Calculated properties

crystal, space group, case, lab value, functional, remark, result
Co(CH3CH(CH2)CH3)(tmeda)Cl adsorbed on Al/Co-terminated CoAl(110), -, tmeda: tetramethylethylenediamine, -, rev-vdW-DF2, a bond is so stretched that an adsorbate may be little more than its pieces, "minimum Co-Co bond length between adsorbate and surface 2.23 Å; d(Co_ads–Al_surf), shortest 2.59 Å; d(C_ads–Co_surf), shortest 2.08 Å; d(H_ads–Co_surf), shortest 1.80 Å; d(Cl_ads–Al_surf), shortest 2.43 Å; longest intra-adsorbate C-C bond length 1.54 Å"
Sn₄Pt, Ccce, with b the longest axis and c the shortest, "a = 6.418, b = 11.366, c = 6.384 Å (orthorhombic Sn4Pt, Ccce setting, diffraction refinement, on the paper's own axes)", r2SCAN meta-GGA, -, lattice constant a 6.468 Å; lattice parameter b 11.508 Å; c-axis lattice parameter 6.435 Å
amorphous Ga-Zn mixed oxide with a molar Ga-to-Zn ratio of 5:1, -, "O atom (bonded to 3 Ga; 3.38 Å from the defect) at interstitial H (charge +1; as a hydroxyl; nearest metals Ga at 2.4 Å, Zn at 2.4 Å, Ga at 2.6 Å, Ga at 3.1 Å and Ga at 3.2 Å)", -, r2SCAN meta-GGA, "not checked against measurements; a learned potential made the glass; without the cell's charged background, about 0.2 eV higher per unit of positive charge; with the core hole its sign may differ", "initial-state oxygen 1s core-electron binding energy minus its mean value in the film without defects -0.12 eV; ΔEB(O 1s, initial state) with respect to the same site in the defect-free cell 0.14 eV"
N on O's site in amorphous InGaZnO4 of low density (4.75 g/cm³), -, "at an O site originally bonded to Ga at 1.82 Å, In at 2.07 Å, In at 2.17 Å", -, DD-PBE0, "a learned potential made the glass; not checked against measurements, and a related check on crystals missed; a single hole may be bound too weakly; one site in one model", charge-state transition level (1+/0) under the CBM 2.48 eV; charge-state transition level (0/1-) under the CBM 0.94 eV; charge-state transition level (1+/0) referenced to the VBM 1.79 eV; charge-state transition level (0/1-) referenced to the VBM 3.33 eV